DFT results

A sheet of HfSTe was studied in HISS (remark: doubtful), where its calculated widest DOS gap near the Fermi level EF equals 0.376 eV and its calculated energy gap between occupied and unoccupied states equals 0.376 eV.
Within PBEsol, tetragonal TiAg3Zn12 (P4/mmm) is found to have a near-Fermi-level density of states (DOS, window half-width ≈ 0.4 eV) of 0.328 states/eV per atom.
A film with its surfaces parallel to the (001) planes of MgCu4P2 (ca. 9 Å thick, in the ordered crystal's own setting) was studied in HISS, where its calculated band-gap energy equals 0.00 eV.
Ti4AlSiN2 (P-6m2) was studied in PET-MAD-S 1.6 (machine-learned potential) (remark: without LO-TO splitting), where its highest Γ-point phonon frequency equals 579 1/cm.
Within r²SCAN, orthorhombic GaB3P4 (Amm2) is found to have a calculated density of 3.251 g/cc, a mean nearest-neighbor separation of 2.006 angstrom, a lattice parameter a of 3.333 angstrom, a lattice parameter b of 8.189 angstrom, a c of 8.459 angstrom and a mean Ga–neighbor distance (4 nearest neighbors) of 2.243 angstrom.
A neutral W-on-Ta antisite (next to 4 Mo, 4 Ta and 6 W) in Ta2W3Mo3 (Pmm2) (32-atom cell) was studied in HSE06, where its near-Fermi-level density of states (DOS, window half-width ≈ 0.4 eV) equals 0.355 states/eV per atom.
Within HSE06, tetragonal FePd2Au (P4/mmm) (remark: doubtful: the run may have ended in a false, metastable or unconverged electronic or spin state) is found to have a magnetic moment of 0.96 μB per atom.
Within HSE06, the (11-20) surface plane of hexagonal TaW3N4 (P-6m2) (film 7.2 angstroms in thickness) is found to have a work function φ of 4.70 eV.
trigonal Li3YAs2 (P-3m1) was studied in r2SCAN+SOC, where its harmonic mean of the directional hole effective masses equals 0.274 mₑ.
Within PBEsol, monoclinic Pb3Cd5S6Te2 (Cm) is found to have a calculated widest DOS gap near the Fermi level EF of 0.862 eV and a calculated energy gap between occupied and unoccupied states of 0.862 eV.
The (10-10) surface plane of rhombohedral Sc2GeS (R-3m) (film 5.4 angstroms in thickness) was studied in PBEsol, where its near-Fermi-level density of states (DOS, window half-width ≈ 0.2 eV) equals 0.854 states/eV per atom.
A Mg-for-Tl substitution (Mg_Tl) in monoclinic HgTl2SnI4 (C2/m) (dopant: Mg, 25%) was studied in PBEsol (remark: doubtful: the cells may differ in a second way, such as a distortion that only some of them made, so their differences needn't come from the stated change), where its net spin magnetic moment per cell equals 0.981 μ_B and its maximum local spin moment equals 0.275 μ_B.
The (110) surface plane of orthorhombic Zr3TaSi2 (Fmm2) (film 9.0 angstroms in thickness) was studied in HSE06, where its calculated band-gap energy equals 0.00 eV.
A neutral Nb-site vacancy (V_Nb) (4-fold site) in monoclinic MgTiNb2O8 (C2) (24-atom supercell) was studied in PBEsol+U+SOC, where its net spin magnetic moment per cell equals 5 μ_B, its maximum local spin moment equals 0.973 μ_B and its maximum absolute m_orb over all atomic sites equals 0.003 μ_B.
Within PBEsol, tetragonal AuCu8 (I4/mmm) is found to have a near-Fermi-level density of states (DOS, window half-width ≈ 0.2 eV) of 0.296 states/eV per atom, a GH of 55.47 GPa, a VRH-averaged elastic modulus E of 150.0 GPa, a single-crystal elastic constant C11 of 266.3 GPa, a single-crystal elastic constant C12 of 95.95 GPa and a single-crystal elastic constant C13 of 148.0 GPa.
A neutral Ga-on-Cu antisite (Ga_Cu) in tetragonal CuCd2GaTe4 (I-42m) (32-atom supercell) was studied in HSE06, where its calculated widest DOS gap near the Fermi level EF equals 0.776 eV and its calculated energy gap between occupied and unoccupied states equals 0.000 eV.
A Mg-for-Hg substitution (Mg_Hg) in velikite (Cu2HgSnS4) (substituted fraction x = 1/4) was studied in HISS, where its calculated widest DOS gap near the Fermi level EF equals 1.565 eV and its calculated energy gap between occupied and unoccupied states equals 1.565 eV. Experiment gives undoped Cu2HgSnS4 (I-42m) a band gap of 0.83 eV (powder, UV/Vis/NIR diffuse reflectance).
A neutral In-on-As antisite (In_As) (site 4 of 7) in triclinic In5Ga2As7 (P1) (supercell size: 28 atoms, reference: pure elements) was studied in PBEsol (remark: doubtful), where its energy of formation equals 1.99 eV.
The (100) surface plane of tetragonal RaBe2P2 (I4/mmm) (film 9.4 angstroms in thickness) was studied in r2SCAN+D3(BJ)-ATM, where its CBM depth below vacuum equals 3.49 eV.
A neutral O-site vacancy (v_O) (site 1 of 5) in monoclinic Ca2VMnO7 (Cm) (33-atom supercell) was studied in HSE06, where its mean outward relaxation of the nearest neighbours around the defect equals 0.146 angstrom and its largest atomic shift in the host crystal equals 0.734 angstrom.
Mn substituting for Sc in AlB2-type ScB2 (P6/mmm) (1 in 8) was studied in HSE06, where its near-Fermi-level density of states (DOS, window half-width ≈ 0.4 eV) equals 0.195 states/eV per atom, its electron spin polarization in an energy window around EF equals -17.75 % and its maximum local spin moment equals 3.965 μ_B.
Within PBEsol, a neutral Se-on-Te antisite (Se_Te) (3-fold site) in a sheet of Te2Se (48-atom supercell) (remark: doubtful) is found to have an ionization potential (IP) of 5.66 eV.
tetragonal Fe2ZnAl (I-4m2) was studied in PET-OMat-S (machine-learned potential) (remark: without LO-TO splitting), where its highest Γ-point phonon frequency equals 312 1/cm.
Within HSE03, an isolated sheet of monoclinic InSe2 (C2/m) (N = 3 layers) is found to have a calculated band-gap energy of 0.87 eV.